Computed values

YIG (YIG) was studied in LAK, where its magnetic moment equals 0.25 μB/atom. In the lab, it shows a saturation moment per atom of 0.251 μB (garnet).

KYbSiS4 in #4 was studied in B3LYP (remark: in its own antiferromagnetic order), where its magnetic moment equals 0.00 μB/atom.

Within HSE, MgNi3C in #221 is found to have a magnetic moment of 0.16 μB/atom.

NaCeP2Se6 in P21/c was studied in vdW-DF-cx, where its magnetic moment equals 0.10 μB/atom.

Within BLYP, Heusler Rh2MnGe (remark: in its own antiferromagnetic order) is found to have a magnetic moment of 0.00 μB/atom. In experiments on it, the net moment is 1.16 μB/atom.

Within r2SCAN+D4, tetragonal titanium beryllide is found to have a magnetic moment of 0.00 μB/atom.

monoclinic MoO2 in P21/c was studied in r2SCAN+U, where its magnetic moment equals 0.67 μB/atom.

Within revTPSS, Heusler Co2FeGe in #225 is found to have a magnetic moment of 1.44 μB/atom. Experimentally, Co2FeGe (Fm-3m) has a saturation moment per atom of 1.385 μB (full-Heusler).

Within MS2, Fe2Mo3O8 in #186 is found to have a magnetic moment of 0.00 μB/atom.

Within r2SCANh, Ca3Cr2Si3O12 in Ia-3d (remark: in its own antiferromagnetic order) is found to have a magnetic moment of 0.00 μB/atom.

CsMnBr3 in P63/mmc was studied in r2SCAN+D4 (remark: in its own antiferromagnetic order), where its magnetic moment equals 0.00 μB/atom.

Cr2(SO4)3 in R-3 was studied in BEEF-vdW (remark: in its own antiferromagnetic order), where its magnetic moment equals 0.00 μB/atom.

Within r2SCAN+rVV10, δ-molybdenum mononitride in #186 is found to have a magnetic moment of 0.00 μB/atom.

braunite (Mn7SiO12) was studied in r2SCANh, where its magnetic moment equals 1.45 μB/atom.

ZrIr in Pm-3m was studied in r2SCAN+D3, where its magnetic moment equals 0.00 μB/atom.

Within BEEF-vdW, ScOs2 in P63/mmc is found to have a magnetic moment of 0.00 μB/atom.